formula & space group & case & functional & remark & calculated band gap [eV] & expt. \\
\hline
Cu7Zn2 & P-62m & (10-10) surface, 12.0 Å film & hybrid DFT (HSE06) & - & 0.00 & - \\
CrN2 & P-6m2 & - & HSEsol & - & 0.58 & - \\
Mg$_{2}$HgZnS$_{4}$ & P3m1, No. 156 & - & DFT (PBEsol) & - & 1.11 & - \\
Co2Ag5Al & P4mm & - & DFT (r2SCAN) & - & 0.00 & - \\
TaRu3 & P63/mmc & (0001) surface, 4.3 Å film & hybrid DFT (HSE06) & - & 0.00 & - \\
Ru$_{4}$AuAl$_{5}$ (101) & P4/mmm, No. 123 & 8.9 Å slab & MS-B86bl & - & 0.00 & - \\
CaThBr$_{6}$ & Pmma, No. 51 & atomically thin sheet, 2 monolayers & HSE06+D3(BJ) & doubtful: the cell may not be fully relaxed & 3.31 & - \\
TaPd$_{2}$ & Fmmm, No. 69 & - & WC & - & 0.00 & - \\
MgHg$_{3}$Te$_{4}$ (11-20) & R3m, No. 160 & 4.6 Å slab & DFT (PBEsol) & - & 1.60 & - \\
Y$_{2}$ZnSn (100) & P2$_{1}$/m, No. 11 & 11.2 Å slab & r2SCAN+rVV10 & - & 0.00 & - \\
Sr$_{2}$PdAg (110) & Fm-3m, No. 225 & 10.6 Å slab & HISS & - & 0.00 & - \\
lanthanum fluoride sulfide & P-6m2, No. 187 & - & r2SCAN+rVV10 & - & 1.99 & LaSF (P4/nmm): band gap 2.8 eV (optical absorption edge) \\
TiAu$_{4}$ (100) & I4/m, No. 87 & 9.7 Å slab & r2SCAN+SOC & - & 0.00 & - \\
ScCoH$_{3}$ (100) & Cmcm, No. 63 & 3.4 Å slab & DFT (PBEsol) & - & 0.28 & - \\
BaCu2Al & Pmmn & (010) surface, 3.5 Å film & hybrid DFT (HSE06) & - & 0.00 & - \\
LaAgMo2O8 & I-4 & - & LMBJ & - & 2.50 & - \\
Rb2CuVS4 & Fddd & (010) surface, 6.6 Å film & hybrid DFT (HSE06) & - & 2.29 & - \\
CaCuO$_{2}$ (001) & Cmcm, No. 63 & 5.7 Å slab & r2SCAN+D3(BJ)-ATM & - & 0.00 & bulk CaCuO2 (P4/mmm): band gap 1.5 eV \\
NbIr2Cu & I4/mmm & (100) surface, 7.9 Å film & hybrid DFT (HSE06) & - & 0.00 & - \\
magnesium telluride & R-3m, No. 166 & atomically thin sheet, 1L & evGW0@r2SCAN & - & 5.24 & bulk MgTe (F-43m): band gap 3.6 eV \\
SnSO5 & C2/c & - & hybrid DFT (HSE06) & - & 4.95 & - \\
YAgAl & P-6m2, No. 187 & - & hybrid DFT (HSE06) & - & 0.00 & - \\
Ti2PS2 & R-3m & - & rVV10 & - & 0.00 & - \\
MgZnSi$_{2}$Sb$_{2}$As$_{2}$ & C2, No. 5 & - & DFT (r2SCAN) & - & 0.77 & - \\